RbHoSe2 (R-3m): calculated and measured properties

Volume
- calculated, r2SCAN+rVV10: 29.68 Å³/atom
- calculated, DFT (PBE): 30.82 Å³/atom
- lab: 29.92 Å³/atom (273 K, diffraction)